{"formula": "Li3NO4", "sg": "Pnma", "xc": "DFT-LDA", "mean electron mass [m_e]": 1.84}
{"formula": "InTe (indium(II) telluride)", "case": "sheet", "xc": "HSE06 hybrid DFT", "calculated band gap [eV]": 2.42}
{"formula": "ordered Cd0.5Mg0.25Zn0.25Te", "sg": "Ama2", "xc": "HSE06@PBE", "calculated band gap [eV]": 1.71}
{"formula": "NiAl2", "sg": "I4/mmm", "case": "+1% (001) biaxial strain", "xc": "r2SCAN meta-GGA", "density of states within about 0.2 eV of the Fermi level [states/eV per atom]": 0.247, "mean Fermi velocity [10⁵ m/s]": 8.224}
{"formula": "CoNiB", "sg": "Ima2", "case": "-1.5% equibiaxial strain in (001), other strain components zero", "xc": "GGA-PBE", "density of states within about 0.2 eV of the Fermi level [states/eV per atom]": 1.009, "spin polarisation near the Fermi level [%]": -32.17, "largest spin moment on one atom [μB]": 0.361, "mean in-plane stress, positive in tension [GPa]": -9.313}
{"formula": "hexagonal magnesium diboride", "case": "ε_[1-100] = +4.5%, uniaxial", "xc": "PBE+D4", "volume [Å³/atom]": 9.8, "measured": "unstrained MgB2 (P6/mmm): volume 9.68 Å³/atom (diffraction)"}
{"formula": "PbOS", "sg": "P4/nmm", "xc": "r2SCAN+rVV10", "density of states within about 0.2 eV of the Fermi level [states/eV per atom]": 0.627}
{"formula": "Ru4GeSi3", "sg": "R3", "xc": "DFT-LDA", "volume [Å³/atom]": 13.0}
{"formula": "AuNi2SbO4", "sg": "P2/m", "xc": "RPBE", "density of states within about 0.2 eV of the Fermi level [states/eV per atom]": 0.560}
{"formula": "Ir6TiSi2", "sg": "P-6", "case": "at 9 GPa", "xc": "GGA-PBE", "calculated band gap [eV]": 0.00}
{"formula": "KLaRu2O6", "sg": "P4/mmm", "xc": "SevenNet-0 (machine-learned potential)", "remark": "without LO-TO splitting", "top optical phonon [cm-1]": 535}
{"formula": "K2TaNbO6", "sg": "P4/mmm", "case": "+5.4% shear strain between [001] and [100]", "xc": "GGA-PBE", "remark": "doubtful: it includes the strain energy of another functional's geometry", "energy relative to the unstrained cell [meV/atom]": 12.13}
{"formula": "NbSi7C4Ge4", "sg": "P3m1", "xc": "PET-MAD-S 1.6 (machine-learned potential)", "remark": "doubtful: it includes the strain energy of another functional's geometry", "energy of formation [eV/atom]": 0.21}
{"formula": "GaAl2B3N6", "sg": "P3m1", "xc": "r2SCAN meta-GGA", "lowest optical phonon at the zone centre (negative if imaginary) [cm⁻¹]": 110.2, "mean electronic relative permittivity": 4.753, "long-wavelength refractive index (mean over directions)": 2.180, "birefringence (extraordinary less ordinary index)": 0.002}
{"formula": "ordered MoSe0.25Te1.75", "sg": "P3m1", "xc": "rev-vdW-DF2", "lattice constant a [Å]": 3.505, "lattice constant c [Å]": 27.88, "density [g/cm³]": 7.589, "mean distance to the nearest neighbour [Å]": 2.702}
{"formula": "HfTi4C2N3", "sg": "Imm2", "case": "-2% biaxial strain in the (001) plane", "xc": "GGA-PBE", "density of states within about 0.2 eV of the Fermi level [states/eV per atom]": 0.322, "energy relative to the unstrained cell [meV/atom]": 15.85, "mean in-plane stress, positive in tension [GPa]": -12.47}
{"formula": "Hf3Ge3N8", "sg": "R3", "xc": "GGA-PBEsol", "remark": "doubtful", "energy of formation [eV/atom]": -0.70}
{"formula": "VO", "sg": "R-3m", "case": "+0.5% uniaxial strain along [0001]", "xc": "GGA-PBE", "net moment [μB/atom]": 0.00}
{"formula": "Zr3GeO8", "sg": "I-42m", "case": "+1.6% (001) biaxial strain", "xc": "GGA-PBE", "calculated smallest direct gap [eV]": 3.971}
{"formula": "WHfS4", "sg": "P3m1", "case": "lattice parameters set to WHfSe4 values", "xc": "r2SCAN+rVV10", "calculated band gap [eV]": 0.00}
{"formula": "NbZr3N4", "sg": "Cmmm", "xc": "GGA-PBE", "energy of formation [eV/atom]": -1.57}
{"formula": "AuCl (aurous chloride)", "case": "sheet, lattice parameters set to AuBr values", "xc": "GGA-PBE", "calculated band gap [eV]": 2.25}
{"formula": "Ni (nickel)", "sg": "Fm-3m", "case": "uniaxial ε_[110] = -2.25%, ε⊥ = 0", "xc": "GGA-PBEsol", "net moment [μB/atom]": 0.65, "measured": "unstrained Ni (fcc, Fm-3m): saturation moment per atom 0.6 μB"}
{"formula": "ZnSiO3 (zinc metasilicate)", "sg": "C2/m", "xc": "GGA-PBE", "remark": "doubtful", "hole mass (harmonic mean over directions) [m_e]": 1.139}